DFT results

According to DFT-HSE06, triclinic Hf2ON2 [P1] has a calculated energy gap of 3.08 eV.

At the DFT-HSE06 level, chalcopyrite AgAlSe2 shows a calculated energy gap of 2.30 eV. In experiments on it, the band gap is 2.55 eV.

At the DFT-HSE06 level, monoclinic HfO2 [P21/c] shows a calculated energy gap of 5.71 eV. Experimentally, HfO2 (P21/c) has a band gap of 5.7 eV (monoclinic).

According to r2SCAN+rVV10, La2N2S [C2/c] has a calculated energy gap of 0.78 eV.

According to DFT-HSE06, hexagonal YHSe [P-6m2] has a calculated energy gap of 2.31 eV.

At the DD-r2SCANH with spin-orbit coupling level, tetragonal La2Be2GeO7 [P-421m] shows a calculated energy gap of 7.25 eV.

At the DD-RSH-CAM with spin-orbit coupling level, CdBeTe2 [I-42d] shows a calculated energy gap of 2.73 eV.

At the DFT-r2SCAN level, orthorhombic HoThCo4 [Pmmm] (remark: 4f levels left out) shows a calculated energy gap of 0.00 eV.

According to DD-r2SCANH with spin-orbit coupling, orthorhombic As4Se3S3 [Pmc21] has a calculated energy gap of 1.14 eV. As measured, As4Se3S3 (amorphous) has an optical gap of 2.0 eV.

At the DFT-r2SCAN level, NaCl-type ZrB (non-spin-polarized) shows a calculated energy gap of 0.00 eV. In the lab, ZrB (cubic, Fm-3m) shows a band gap of 0 eV (a metal, no gap).

According to HSE06 with spin-orbit coupling, cubic Tl3TaTe4 [I-43m] has a calculated energy gap of 1.63 eV.

According to G0W0 from HSE06 with spin-orbit coupling, orthorhombic BaCdO2 [Pnma] (start: HSE06) has a calculated energy gap of 2.86 eV.

At the GW (G0W0 from r2SCAN) level, triclinic Sb8Se9S3 [P-1] (start: r²SCAN) shows a calculated energy gap of 1.55 eV.

According to DD-RSH-CAM with spin-orbit coupling, orthorhombic LiAsN2 [Pna21] has a calculated energy gap of 5.86 eV.

According to HSE06+D3, triclinic LuSc15In16S48 [P1] has a calculated energy gap of 2.62 eV.

According to DFT-HSE06, monoclinic ZnFeSi2O6 [C2/c] has a calculated energy gap of 2.87 eV.

At the r2SCAN+rVV10 level, orthorhombic K4UTeO8 [Cmmm] (non-spin-polarized) shows a calculated energy gap of 1.97 eV.

According to r2SCANh, tetragonal B16BiAs8P7 [I-4] has a calculated energy gap of 1.53 eV.

At the DFT-HSE06 level, monoclinic Sr3Si2As4 [C2/c] shows a calculated energy gap of 1.56 eV.

According to DFT-r2SCAN, cubic Ca4Al6O12Se [I-43m] has a calculated energy gap of 3.96 eV.

According to G0W0 with spin-orbit coupling, B2AsP [I-42d] has a calculated energy gap of 2.01 eV.

At the DFT-HSE06 level, V3Zn3N [Fd-3m] shows a calculated energy gap of 0.00 eV.

At the DFT-HSE06 level, Cd4BeTe5 [I-4m2] shows a calculated energy gap of 1.83 eV.

At the HSEsol level, monoclinic Mg4Zn12Te15Se [Cm] shows a calculated energy gap of 2.30 eV.